Computed values

crystal; symmetry; case; measured; method; remark; result
SnGeSi4N8; Pm, no. 6; uniaxial [100] strain of -1.2%; -; PBE+D3; -; hole effective mass (harmonic mean over directions) 1.422 m0
AlB2As3; P3m1, no. 156; -; -; rVV10; -; DOS within ~0.4 eV of EF 0.230 states/eV per atom
Ga3PSb2; C2221, no. 20; -; -; MACE-MPA-0 (machine-learned potential); -; E − E(I-4m2 ordering) -19.55 meV/atom
SnHfPb2O6; Pmm2, no. 25; -; -; DFT-PBE; -; cell volume per atom 14.4 Å³ per atom
Na2TeO3 (disodium tellurite); Pma2, no. 28; uniaxial [100] strain of +0.75%; -; RPBE; -; me* 0.97 m0
Ta2PbLi2O7; I4/mmm, no. 139; -; -; DFT (LDA); -; calculated lowest direct bandgap 2.750 eV
SnCu2V; Ama2, no. 40; -; -; DFT-PBE; -; formation energy from the elements 0.08 eV per atom
FePtRbF5; Imma, no. 74; -; -; PBE+U; -; "lattice parameter along the a axis 6.596 Å; unit-cell parameter b 7.538 Å; length of lattice vector c 10.87 Å"
Sb2FeGaO6; R3, no. 146; (0001) in-plane biaxial strain of -4.5%; -; DFT-PBE; -; magnetic moment 0.50 Bohr magnetons per atom
ZrPI; P3m1, no. 156; -; -; PET-MAD-S 1.6+D3(BJ) (machine-learned potential); -; "Voigt–Reuss–Hill shear modulus 21.35 GPa; E_VRH 52.33 GPa; C11 98.03 GPa; C12 23.58 GPa; C13 7.82 GPa; C33 41.51 GPa"
Zr2SnCaO6; P4/mmm, no. 123; -; -; DFT-PBE; -; "calculated density 5.068 g/cm3; average nearest-neighbor distance 2.238 Å; lattice parameter along the a axis 4.151 Å; length of lattice vector c 8.314 Å; avg. NN distance at the Sn site (12 neighbors) 2.978 Å"
ZnSbAsO; P4/nmm, no. 129; under 3 GPa pressure; -; DFT (r2SCAN); -; calculated bandgap 0.00 eV
GaInNi8La2; P-6m2, no. 187; -; -; DFT (r2SCAN); -; formation energy from the elements -0.29 eV per atom
half-Heusler NiLuSb; -; -; volume 20.04 Å³/atom (diffraction); DFT (r2SCAN); -; cell volume per atom 20.1 Å³ per atom
SnSiC2; P63mc, no. 186; uniaxial [0001] strain of -1%; -; DFT-PBEsol; -; direction-averaged optical dielectric constant 8.383
ZrHf2S6; P-3m1, no. 164; uniaxial [1-100] strain of +1.5%; -; r²SCAN+D3(BJ); -; "lowest Γ-point phonon frequency excluding acoustic modes (imaginary reported as negative) 20.04 cm-1; direction-averaged optical dielectric constant 7.612; directionally averaged long-wavelength refractive index 2.759"
Ga2In2P3As; Pmm2, no. 25; uniaxial [100] strain of +2%; -; HSE06@PBE; -; calculated bandgap 1.35 eV
rutile TiO2; P42/mnm; -1.5% biaxial strain in the (110) plane; unstrained TiO2 (rutile, P42/mnm): static permittivity 90 (microwave substrate); DFT (LDA); -; static dielectric constant ε0 170.0
ZrTi2MoSi8; C222; -; -; SevenNet-0 (machine-learned potential); -; formation energy from the elements -0.58 eV per atom
CoFe2Eu2Ge5; Ibam, no. 72; -; -; PBE+U; -; formation energy from the elements -0.31 eV per atom
VTaS5; I4mm, no. 107; under 1 GPa pressure; -; DFT-PBE; -; "lattice parameter along the a axis 6.307 Å; length of lattice vector c 11.00 Å; calculated density 2.976 g/cm3; average nearest-neighbor distance 2.222 Å; distance from tantalum to the closest atom in its first coordination shell 2.250 Å; longest Ta bond length in the first coordination shell 2.348 Å"
Ta3PtSi4; Pm; +1% biaxial strain in the (001) plane; -; DFT-PBEsol; -; "lattice parameter along the a axis 5.089 Å; unit-cell parameter b 3.917 Å; length of lattice vector c 6.163 Å; calculated density 11.65 g/cm3; average nearest-neighbor distance 2.483 Å; distance from platinum to the closest atom in its first coordination shell 2.393 Å"
CdI2-type nickel ditelluride; -; (0001) in-plane biaxial strain of -2%; -; PBE+D3(BJ); without LO-TO splitting; top zone-centre optical mode 230 cm-1
Co6WNb; P-6m2, no. 187; (0001) in-plane biaxial strain of +1.2%; -; r²SCAN+rVV10; -; DOS within ~0.2 eV of EF 0.904 states/eV per atom